When AlLiCs2H6 in Fm-3m, cubic is calculated with DFT (PBEsol), the V/N is 14.3 Å^3/atom.
We ran r2SCAN meta-GGA on Nb3Ti3C4 in P-3m1, trigonal and found that its V/N is 12.8 Å^3/atom.
We ran DFT (PBEsol) on VTa4TiC4 in C2/m, monoclinic (under biaxial strain of +1% in the (001) plane) and found that its V/N is 12.1 Å^3/atom.
When GaInSc2Se6 in P-6m2, hexagonal is calculated with DFT-LDA, the V/N is 24.9 Å^3/atom.
When AlBN2 in Imm2 (+0.8% uniaxial strain along [010]) is calculated with PBE+D3(BJ), the V/N is 9.7 Å^3/atom.
When 4H-germanium carbide in P6_3mc, hexagonal (under biaxial strain of -2% in the (0001) plane) is calculated with DFT (PBEsol), the V/N is 11.5 Å^3/atom.
When VTaO5 in P2_1/m, monoclinic (under biaxial strain of +2.4% in the (001) plane) is calculated with PET-MAD-S 1.6 (machine-learned potential), the V/N is 13.2 Å^3/atom. As measured, unstrained VTaO5 (Pnma) has a volume of 16.19 Å³/atom (diffraction).
When Co3RuSi8 in Cmmm, orthorhombic (under biaxial strain of -0.75% in the (001) plane) is calculated with DFT (PBEsol), the V/N is 13.0 Å^3/atom.
When VTa3O10 in Pm, monoclinic is calculated with r2SCAN meta-GGA, the V/N is 13.4 Å^3/atom.
We ran MACE-MPA-0 (machine-learned potential) on YAlO3 in R32 and found that its V/N is 11.7 Å^3/atom. As measured, YAlO3 (P63/mmc) has a volume of 12.34 Å³/atom (diffraction).
We ran DFT-LDA on Mo2W2Ta in I4/mmm, tetragonal and found that its V/N is 15.6 Å^3/atom.
We ran DFT-LDA on lanthanum tritelluride (LaTe3) in Cmcm, orthorhombic ([010] axis strained uniaxially by -1%) and found that its V/N is 30.9 Å^3/atom.